crystal	space group	system	theory	remark	result	lab value
LaFeSi	P4/nmm	(100) facet, t_film = 6.1 Å	vdW-DF-C09	-	E_vac − EF 2.4 eV	LaFeSi (P4/nmm): work function = 3.2 eV (powder)
RuCuAl4	R-3m	(11-20) surface, 4.1 Å film	r2SCAN meta-GGA	doubtful: it includes the strain energy of another functional's geometry	surface energy per unit area 1.5 J/m2	-
Ba2CaB2O6	C2/m	(100) facet, t_film = 8.4 Å	DFT (PBEsol)	-	ionization potential 4.2 eV	-
MoTaTe4	P-6m2	neutral point defect V_Te (next to 3 Mo), 24-site supercell, all Δμ = 0 relative to the elemental phases	rev-vdW-DF2	-	formation enthalpy 3.1 eV	-